Computed values

rhombohedral AlBN$_2$ [R3m], P = 10 GPa / DFT (LDA) / average high-frequency dielectric constant 4.776 / directionally averaged long-wavelength refractive index 2.186 / birefringence Δn (n$_e$ − n$_o$) -0.002
alumotantite (aluminum tantalate), -3% (100) biaxial strain / DFT-PBE (remark: doubtful: the k-points may have missed a band edge, or a crossing of bands) / harmonic average of the effective mass of holes over crystal directions 1.647 m_e
orthorhombic CdZnH$_4$ [Cmmm] / DFT-PBE / formation energy per atom 0.28 eV/atom
W6AlSiC4 [P-6m2] / DFT-PBEsol / average volume per atom 12.1 Å^3/atom
tetragonal LiPN$_2$ [I$\bar{4}$2d], -1% (001) biaxial strain / DFT-PBE (remark: without LO-TO splitting) / ω$_{max}$(Γ) 1020 cm⁻¹
hcp Pd [P63/mmc] / GFN1-xTB (tight binding) / average volume per atom 15.9 Å^3/atom; vs experiment: Pd (Fm-3m): volume = 14.71 Å³/atom (diffraction)
tetragonal InVO$_4$ (indium vanadate) [P$\bar{4}$2$_1$m], at the lattice parameters of GaVO$_4$ / DFT-r2SCAN / theoretical VBM–CBM gap 1.06 eV
tetragonal NbN (niobium nitride) [I4$_1$md] / MACE-MPA-0 (machine-learned potential) / single-crystal elastic constant C44 157.8 GPa / isotropic Poisson ratio (VRH) 0.302 / aggregate compressional wave velocity V$_P$ 8.408 km s⁻¹ / S-wave velocity of the polycrystalline material 4.477 km s⁻¹ / Debye temperature Θ$_D$ from the average sound velocity 669.6 K; vs experiment: NbN (hexagonal epsilon-NbN, P63/mmc): Poisson's ratio = 0.272 (ceramic, 300 K, ultrasonic interferometry), longitudinal speed of sound = 8.77 km/s (ceramic, 300 K, ultrasonic interferometry), transverse speed of sound = 4.91 km/s (ceramic, 300 K, ultrasonic interferometry); NbN (phase not stated): Debye temperature = 309 K